We ran r2SCAN+rVV10 on alpha-silver gallium oxide and found that its mean atomic volume is 11.8 Å³ per atom. Experimentally, AgGaO2 (Pna21) has a volume of 13.59 Å³/atom (293 K, diffraction). We ran DFT (PBE) on monobasic lead sulfate (space group C2/m, no. 12) and found that its mean atomic volume is 16.6 Å³ per atom. Measurements on it find a volume of 15.39 Å³/atom (diffraction). We ran PBEsol+DMFT at 600 K, paramagnetic on perovskite lutetium manganite and found that its largest single-axis instantaneous local moment from dynamical mean-field theory is 3.96 Bohr magnetons, its largest long-time local moment (z component, paramagnetic DMFT) is 3.9 Bohr magnetons and its paramagnetic bandgap Eg calculated with DMFT is 1.3 eV. When LuMnO3 (P63cm) is measured, the band gap is 1.1 eV (single crystal, onset of optical conductivity). We ran DFT (PBE) on LiLaH₃ (space group Pm3̄m, no. 221) and found that its density ρ is 4.59 g/cc, its formation energy with respect to competing phases is 105 meV atom⁻¹, its cohesive energy Ec is 2.97 eV atom⁻¹ and its Fermi-level density of states is 0.40 per eV per atom. We ran DFT (r2SCAN) on Ca3Pt2Cu2Si4 (space group Immm) and found that its E_f is -0.74 eV atom⁻¹. When BaPt2Cd4 (space group P42/mnm) is calculated with DFT (r2SCAN), the density ρ is 10.22 g/cc, the formation energy with respect to competing phases is -45 meV atom⁻¹, the cohesive energy Ec is 3.07 eV atom⁻¹ and the Fermi-level density of states is 0.33 per eV per atom. We ran r2SCAN+rVV10 on KAuCl₃ (space group I4/mmm, no. 139) and found that its E_f is -1.20 eV atom⁻¹. When 1T-manganese dioxide (space group P3̄m1, no. 164) (compare: structure) is calculated with DFT (LDA), the volume in the local-density approximation is 10.02 Å³ per atom, the LDA formation energy is -1.803 eV atom⁻¹ and the largest magnetic moment on any atom from DFT-LDA is 2.42 Bohr magnetons. When MnO2 (P42/mnm) is measured, the volume is 9.25 Å³/atom (diffraction). When MnO2 (phase not stated) is measured, the formation enthalpy is -520 kJ/mol (298 K).